Computed values

crystal; space group; case; theory; remark; result; lab value
orthorhombic Hf3 In2 Ti3; C222; -; HSE06; -; "highest zone-centre vibration of the computed cell 249.5 cm⁻¹; energy of mixing from Ti3In and Hf3In in the I4/mmm structure 28.88 meV/atom"; -
hexagonal B4 W1 Y1; P6/mmm; -; PET-OMat-S (machine-learned potential); -; bulk modulus 240 GPa; -
monoclinic Bi2 Ga1 S6 Sc1; Pm; -; WC; -; volume 24 Å³/atom; -
orthorhombic O5 Sc2 Sn1; Cmc2_1; -; r2SCAN+rVV10; -; energy of formation -3.0 eV/atom; -
monoclinic Hg1 Pb2 Se6 Sn3; C2/m; -; r²SCAN; without LO-TO splitting; top optical phonon 187 cm-1; -
cubic As1 Sb3 Sc4; Pm-3m; -; PBEsol; -; volume 23 Å³/atom; -
rhombohedral Br3 Si1; R-3; under an applied pressure of 3 GPa; rVV10; -; calculated band gap 3.4 eV; -
tetragonal Ag1 Al1 Sc4 Se8; P-42m; -; r²SCAN; -; "density 3.875 g/cm³; mean distance to the nearest neighbour 2.490 Å; lattice constant a 5.983 Å; lattice constant c 11.33 Å; mean distance from the Sc site to its 4 nearest neighbours 2.578 Å"; -
monoclinic I4 K2 Rb1 Tl1; P2/m; -; r²SCAN; -; "density 3.958 g/cm³; mean distance to the nearest neighbour 3.552 Å; lattice constant a 8.760 Å; lattice constant b 5.058 Å; lattice constant c 8.789 Å; β of the conventional cell 109.4 °"; -
orthorhombic Ba1 O10 Si2 Sr5; Fmm2; -1.2% isotropic strain within the (001) plane; rigid-ion Morse (force field); -; "energy relative to the unstrained cell 1.916 meV/atom; mean in-plane stress, positive in tension -1.668 GPa"; -
orthorhombic As1 Ca2 Mg1 Sb1; Cmc2_1; -; HSE06; -; calculated band gap 1.7 eV; -
tetragonal Ga1 N2 Zn1; P-4m2; -; rVV10; doubtful: the cell and its end members may not have kept one structure; energy of mixing from ZnN and GaN in the F-43m structure 8.250 meV/atom; -
trigonal Cd1 Hg2 Se6 Zn3; P3m1; -; Stillinger-Weber (force field); -; volume 25 Å³/atom; -
NbVB2; Amm2; -; MACE-MPA-0 (machine-learned potential); without LO-TO splitting; top optical phonon 685 cm-1; -
KBaSc2O6; P4/mmm; -; PBEsol; -; "density of states within about 0.2 eV of the Fermi level 1.322 states/eV per atom; shear modulus (Hill average) 41.59 GPa; Young's modulus (Hill average) 111.1 GPa; Poisson's ratio (Hill average) 0.336; longitudinal speed of sound in a polycrystal 6.303 km/s; transverse speed of sound in a polycrystal 3.132 km/s"; -
monoclinic In1 Lu1 O7 Si2; C2; -; LDA; -; energy of formation -3.0 eV/atom; -
monoclinic Ge1 Li2 Se4 Th1; P2/m; -; revTPSS; doubtful: it includes the strain energy of another functional's geometry; energy of formation -1.2 eV/atom; -
cubic F4 Ge1; I-43m; -; r2SCAN+D3(BJ); -; lowest optical phonon at the zone centre (negative if imaginary) 138.3 cm⁻¹; -
K4SSe; R-3m; -; BLYP+D3; doubtful: it includes the strain energy of another functional's geometry; energy of formation -1.4 eV/atom; -
rhombohedral Ag2 Cl6 Zr1; R-3; under biaxial strain of +2% in the (0001) plane, other dimensions fixed; M08-SO; -; calculated smallest direct gap 7.166 eV; -
wurtzite MgTe; -; -; PBEsol; -; volume 33 Å³/atom; volume 33.00 Å³/atom (diffraction)
Cd3Hg2Se5; R3m; -; PBEsol; -; volume 28 Å³/atom; -
SnSi3; Cm; -; r²SCAN; -; volume 23 Å³/atom; -
monoclinic Br4 Cl2 Cs1 Hf1 Li1; C2; -; PBEsol; -; "shear modulus (Hill average) 4.64 GPa; Young's modulus (Hill average) 12.34 GPa; Poisson's ratio (Hill average) 0.329; longitudinal speed of sound in a polycrystal 2.193 km/s; transverse speed of sound in a polycrystal 1.108 km/s"; -